DFT results

According to GGA-PBE, alpha-Ca (-2% uniaxial deformation along [001]) has a V/N of 42.1 Å3/atom. Experiment gives unstrained Ca (Fm-3m) a volume of 43.34 Å³/atom (diffraction).
According to revPBE, zinc-blende GaN in F-43m (+0.5% uniaxial strain along [111]) has a V/N of 12.4 Å3/atom. Measurements on unstrained GaN (P63mc) find a volume of 11.52 Å³/atom (diffraction).
At the MACE-MPA-0 (machine-learned potential) level, Sr3Ta2SnO9 in P4/mmm shows a V/N of 13.6 Å3/atom.
According to BLYP, orthorhombic NbMo in Cmmm has a V/N of 17.5 Å3/atom.
According to PBE+D3(BJ), monoclinic BiSbS3 in C2/m has a V/N of 24.4 Å3/atom.
According to GGA-PBE, α-cristobalite SiO2 in P41212 has a V/N of 15.3 Å3/atom. As measured, it has a volume of 14.11 Å³/atom (10 K, diffraction).
According to PET-OMat-S (machine-learned potential), FeIr3Ni2 in P3m1 has a V/N of 12.9 Å3/atom.
According to PBE+D4, trigonal In3AlGa2Sb6 in P31m has a V/N of 32.1 Å3/atom.
At the PET-OMat-S (machine-learned potential) level, hexagonal ordered Cd0.5Zn0.5Se in P63mc ((0001) in-plane biaxial strain of +1.5%) shows a V/N of 27.2 Å3/atom.
According to PET-OMat-S (machine-learned potential), tetragonal VNb2GeSi5 in I4mm has a V/N of 14.5 Å3/atom.
According to r²SCAN, orthorhombic ThGa in Pnma (+0.75% uniaxial deformation along [001]) has a V/N of 25.8 Å3/atom. In the lab, unstrained ThGa (Pnma) shows a volume of 25.58 Å³/atom (diffraction).
According to GGA-PBE, rock-salt PbSe in Fm-3m (+1% biaxial strain in the (111) plane) has a V/N of 30.3 Å3/atom. As measured, unstrained PbSe (Fm-3m) has a volume of 28.45 Å³/atom (120 K, diffraction).
According to GGA-PBE, tetragonal BaCaTi2O6 in P4/mmm ((110) in-plane biaxial strain of -2.4%) has a V/N of 11.9 Å3/atom.
At the GGA-PBEsol level, tetragonal Hf2Ti2MoN5 in I4mm shows a V/N of 10.3 Å3/atom.
At the r²SCAN level, monoclinic CdSnO3 in C2/m (-2.4% uniaxial deformation along [010]) shows a V/N of 13.6 Å3/atom.
According to GGA-PBEsol, 14H-SiC ((0001) in-plane biaxial strain of -0.8%) has a V/N of 10.2 Å3/atom. Experimentally, unstrained SiC (P3m1) has a volume of 10.35 Å³/atom (diffraction).
At the GGA-PBEsol level, CrB-type CaSi (pressurized to 8 GPa) shows a V/N of 20.6 Å3/atom. In experiments on CaSi (Cmcm) at ambient pressure, the volume is 24.22 Å³/atom (diffraction).
According to MACE-MPA-0 (machine-learned potential), monoclinic Co2PtNiSi4 in Pm ((001) in-plane biaxial strain of -2%) has a V/N of 12.5 Å3/atom.
According to PET-OMAD-S (machine-learned potential), trigonal TaMoN in P3m1 has a V/N of 12.5 Å3/atom. In experiments on TaMoN (P4/nmm), the volume is 12.34 Å³/atom (diffraction).
According to GGA-PBEsol, hexagonal Ga2Se3 in P6122 has a V/N of 24.6 Å3/atom. When Ga2Se3 (Cc) is measured, the volume is 24.56 Å³/atom (diffraction).
According to MACE-MPA-0 (machine-learned potential), tetragonal WCrO6 in P4/mmm ((001) in-plane biaxial strain of -2%) has a V/N of 13.1 Å3/atom.
At the PET-OMat-S (machine-learned potential) level, cubic Laves phase NbCo2 shows a V/N of 12.6 Å3/atom. In experiments on NbCo2 (Fd-3m), the volume is 12.95 Å³/atom (diffraction).
At the MACE-MPA-0 (machine-learned potential) level, tetragonal Si5C3Ge2 in I-4m2 (remark: doubtful: it relaxed to a cell whose proportions differ from the given one's by over 8%) shows a V/N of 14.0 Å3/atom.
According to GGA-PBEsol, orthorhombic YAlO3 in Pnma (+1% uniaxial deformation along [001]) has a V/N of 10.2 Å3/atom. Experimentally, unstrained YAlO3 (P63/mmc) has a volume of 12.34 Å³/atom (diffraction).